Computed values

Task: estimate the GGA-PBE result for ScNbFe$_4$ [F$\bar{4}$3m].
Answer: density 7.352 g/cm³, mean distance to the nearest neighbour 2.572 Å, lattice constant a 6.885 Å and mean distance from the Sc site to its 16 nearest neighbours 2.886 Å

Q: What does GGA-PBE give for K$_2$PtSeS [Pmmm] (-2.4% biaxial strain in the (001) plane)?
A: The energy relative to the unstrained cell is 9.405 meV/atom and the mean in-plane stress, positive in tension is -2.433 GPa.

Task: estimate the PET-MAD-S 1.6 (machine-learned potential) result for thortveitite-type Ca$_2$As$_2$O$_7$.
Answer: volume 14 Å³/atom

Q: What does GGA-PBE give for Ga2AlN3 [P3m1] (+1% biaxial strain in the (0001) plane)?
A: The calculated smallest direct gap is 2.068 eV.
Experiment gives Ga2AlN3 (alloy, P63mc) a band gap of 4.09 eV (film, photoluminescence peak).

Q: What does HSE give for ordered Hf$_{0.75}$Ti$_{0.25}$S$_2$ [P2/m] (+1.5% biaxial strain in the (001) plane)?
A: The calculated smallest direct gap is 1.136 eV.

Q: What does GGA-PBEsol give for Mg$_2$GeO$_2$S$_2$ [Cm] (-1.2% biaxial strain in the (001) plane)?
A: The longest distance from Mg to its first shell of neighbours is 2.561 Å and the strain normal to the (001) plane is 0.440 %.

Task: estimate the DFT-LDA result for ordered InSe$_{0.5}$S$_{0.5}$ [R3m] (+3.38% shear strain between [1-100] and [0001]) (remark: without LO-TO splitting).
Answer: top optical phonon 272 cm-1

Q: What does GGA-PBEsol give for MgSiTa$_2$O$_8$ [P2]?
A: The mean electron mass is 1.65 m_e.

Q: What does GGA-PBEsol give for GeZrO$_4$ [P$\bar{4}$m2]?
A: The energy of formation is -2.4 eV/atom.

Q: What does PET-OMAD-S (machine-learned potential) give for Cd$_5$SSe$_2$Te$_2$ [R3m]?
A: The energy of formation is -0.5 eV/atom.

Task: estimate the PBE+U result for Cs$_5$RbFe$_2$O$_5$ [Cm].
Answer: net moment 0.0 μB/atom

Task: estimate the rev-vdW-DF2 result for 3R-MoTe$_2$ [R3m].
Answer: lattice constant a 3.540 Å, lattice constant c 21.13 Å, density 7.628 g/cm³ and mean distance to the nearest neighbour 2.731 Å
When MoTe2 (P63/mmc) is measured, the density is 7.7 g/cm³.

Q: What does GGA-PBEsol give for Ag$_3$Cu$_3$Sn$_2$ [Pmm2]?
A: The density of states within about 0.2 eV of the Fermi level is 0.264 states/eV per atom.

Task: estimate the GGA-PBEsol result for an ultrathin sheet of MoO$_3$ (-1.5% biaxial strain in its plane).
Answer: electron affinity 7.0 eV

Task: estimate the DFT-LDA result for T2-V$_5$B$_2$Si (-1.6% biaxial strain in the (100) plane).
Answer: calculated band gap 0.0 eV

Task: estimate the HSE06@PBE result for AlB2N3 [Cmc21] (+1.6% biaxial strain in the (010) plane).
Answer: calculated smallest direct gap 6.282 eV

Task: estimate the GGA-PBEsol result for GaAl$_5$Sb$_6$ [Cm].
Answer: mean electron mass 0.10 m_e

Task: estimate the r2SCAN+D3(BJ) result for Mo4Se5S3 [Cm].
Answer: shortest distance from Mo to its first shell of neighbours 2.399 Å and longest distance from Mo to its first shell of neighbours 2.529 Å

Q: What does GGA-PBEsol give for B2 YCu (at 4 GPa)?
A: The lattice constant a is 3.372 Å, the density is 6.603 g/cm³, the mean distance to the nearest neighbour is 2.920 Å, the shortest distance from Cu to its first shell of neighbours is 2.920 Å, the longest distance from Cu to its first shell of neighbours is 2.920 Å and the change in volume is -4.548 %.
In the lab, YCu (CsCl type, Pm-3m) at ambient pressure shows a = 3.476 Å (298 K).

Task: estimate the optB88-vdW result for K$_4$Li$_2$AsP [Amm2] (-1.5% biaxial strain in the (001) plane).
Answer: volume 29 Å³/atom

Task: estimate the GGA-PBEsol result for SrCaTiSnO$_6$ [Pmmm].
Answer: energy of formation -2.7 eV/atom

Task: estimate the PET-OMat-S (machine-learned potential) result for CsTiF$_3$ [Pm$\bar{3}$m].
Answer: volume 17 Å³/atom

Task: estimate the PBEsol+D3(BJ) result for Sn$_4$Ge$_3$Si$_5$ [Cm] (at 4 GPa).
Answer: calculated band gap 0.0 eV

Q: What does MACE-MPA-0 (machine-learned potential) give for Pt$_2$HgCoO$_4$ [P2/m]?
A: The bulk modulus is 124 GPa.